Computed values

With MACE-MPA-0 (machine-learned potential), we obtain for ScTi3C4 in Cmmm a heat of formation of -0.7 eV per atom.
Calculations on rutile WO2 in P42/mnm with DFT-PBEsol yield a lattice constant a of 4.965 Å, a c-axis length of 2.679 Å, a ρ_calc of 10.86 g/cm³, an average nearest-neighbor distance ⟨dNN⟩ of 1.969 Å, a shortest O nearest-neighbour distance of 1.969 Å and a d_max from O to its first coordination shell of 2.042 Å. When WO2 (P21/c) is measured, the density is 10.8 g/cm³.
Calculations on K2NiCl4 in P4/mmm with DFT-PBEsol (remark: doubtful) yield a directionally averaged hole effective mass (harmonic mean) of 5.198 mₑ.
With DFT-r2SCAN, we obtain for RuCuAl4 in I422 (uniaxial strain ε = +1% along [110]) a near-Fermi-level density of states (DOS, window half-width ≈ 0.2 eV) of 0.480 states/eV per atom.
With TPSS, we obtain for YAlO3 in I4/mcm a conduction-band effective mass of 0.61 mₑ.
With DFT-r2SCAN, we obtain for Sn3GeO8 in I-42m a calculated minimum vertical band gap of 1.861 eV.
With DFT-PBEsol, we obtain for HfZrW2Nb2 in Imm2 (using the HfZrW2Mo2 cell parameters) an average nearest-neighbor distance ⟨dNN⟩ of 2.812 Å and a mean distance between the niobium site and the 6 closest atoms of 2.661 Å.
Calculations on TaNiAl2 in I4/mmm with DFT-PBE yield a V/N of 15 Å³ per atom.
With rSCAN, we obtain for Nb3Sn in Pm-3m a calculated VBM–CBM gap of 0.0 eV. Measurements on Nb3Sn (phase not stated) find a band gap of 0 eV (a metal, no gap).
Calculations on GaAlAsSb in P3m1 with PBE+D3(BJ) (remark: without LO-TO splitting) yield a highest optical phonon frequency at Γ of 329 cm^-1.
Calculations on ZrHfSe4 in P4/mmm with DFT-PBE (remark: doubtful) yield a near-Fermi-level density of states (DOS, window half-width ≈ 0.2 eV) of 0.324 states/eV per atom.
With DFT-PBE, we obtain for HfTiO4 in P-4m2 (10 GPa) a calculated VBM–CBM gap of 2.4 eV. Experimentally, HfTiO4 (orthorhombic, Pbcn) has an optical gap of 3.42 eV (film, annealed, indirect allowed transition, XPS Hf:Ti 0.38:0.62, optical absorption).
Calculations on TiSiO4 in F-43m (using the SnSiO4 cell parameters) with DFT (LDA) (remark: doubtful) yield a directionally averaged hole effective mass (harmonic mean) of 1.596 mₑ.
Calculations on a 2D slab of ScGeBiSe4 with DFT-r2SCAN (remark: doubtful) yield a valence band maximum below the vacuum level of 6.6 eV.
With DFT-PBEsol, we obtain for Tl3AsS3 in R3m (under biaxial strain of +2% in the (11-20) plane) a lowest zone-centre optic mode frequency (negative when imaginary) of 21.04 cm^-1.
With vdW-DF-cx, we obtain for Ta3VO10 in Pm (under biaxial strain of +3.6% in the (001) plane) (remark: doubtful) a directionally averaged hole effective mass (harmonic mean) of 2.898 mₑ.
With SevenNet-l3i5 (machine-learned potential), we obtain for MgNi2Si in P6_3/mmc (remark: without LO-TO splitting) a highest optical phonon frequency at Γ of 381 cm^-1.
With DFT-PBE, we obtain for ferroelectric LiNbO3 in R3c (uniaxial strain ε = +0.5% along [1-100]) an average transverse strain of -0.126 %.
Calculations on CrB4 in Immm (under biaxial strain of +3% in the (010) plane) with DFT-PBEsol yield a V/N of 8 Å³ per atom. Experimentally, unstrained CrB4 (Immm) has a volume of 7.45 Å³/atom (diffraction).
Calculations on Mn2PAs in P-6m2 with DFT-r2SCAN yield a near-Fermi-level density of states (DOS, window half-width ≈ 0.2 eV) of 0.508 states/eV per atom, a ⟨vF⟩ of 4.063 10⁵ m/s, a spin polarization near EF of -33.68 % and a highest spin moment of any atom of 2.914 μ_B.
With DFT-PBEsol, we obtain for Li2HfWO6 in P4/m a C33 of 485.0 GPa and a C44 of 60.23 GPa.
Calculations on cubic V4GaS8 (uniaxial strain ε = -1.2% along [001]) with DFT (LDA) yield a highest spin moment of any atom of 1.154 μ_B. Experiment gives unstrained V4GaS8 (rhombohedral lacunar spinel, R3m) an ordered moment of 0.22 μB (for V, 1.5 K, powder neutron diffraction).
Calculations on chalcopyrite CuGaSe2 (under biaxial strain of +1.2% in the (001) plane) with DFT-r2SCAN yield a total energy per atom referenced to zero strain of 1.598 meV/atom and a mean in-plane normal stress in the tension-positive convention of 1.016 GPa.
Calculations on MgZnTe2 in P3m1 with DFT-PBEsol (remark: doubtful) yield a c-axis length of 21.81 Å.
Calculations on La2BiAl3O9 in Cmmm with DFT-PBE yield a conduction-band effective mass of 0.69 mₑ.
With DFT-PBEsol, we obtain for Ti3Se4 in C2/m a near-Fermi-level density of states (DOS, window half-width ≈ 0.2 eV) of 0.838 states/eV per atom, a spin polarization near EF of 7.87 % and a highest spin moment of any atom of 0.138 μ_B.
Calculations on ScGa2AlN4 in P-42m (under biaxial strain of +1% in the (001) plane) with HSEsol yield a calculated VBM–CBM gap of 3.8 eV.
Calculations on AlNbO4 in Cmmm (uniaxial strain ε = +1% along [001]) with GW (G₀W₀@PBE) yield a calculated VBM–CBM gap of 3.1 eV.
With DFT-PBE, we obtain for TaNb3Co8 in R3m (under biaxial strain of -2% in the (0001) plane) a V/N of 12 Å³ per atom.
Calculations on hexagonal diamond Si with DFT-PBEsol yield a shear modulus (VRH average) of 60.17 GPa, a Young's modulus (Voigt–Reuss–Hill average) of 148.7 GPa, a C11 of 184.6 GPa, a C12 of 55.18 GPa and a C13 of 38.43 GPa. Experiment gives Si (Fd-3m) a shear modulus of 68.9 GPa and a Young's modulus of 161 GPa (polycrystal, polysilicon).
With DFT-PBEsol, we obtain for MgZn4S4Se in R3m (+1.5% uniaxial strain along [0001]) (remark: doubtful: the cell isn't fully relaxed) a conduction-band effective mass of 0.15 mₑ.
Calculations on InGaAl2Se6 in R3 (under uniaxial strain of +2% in the [11-20] direction, other dimensions fixed) with WC yield a calculated VBM–CBM gap of 0.0 eV.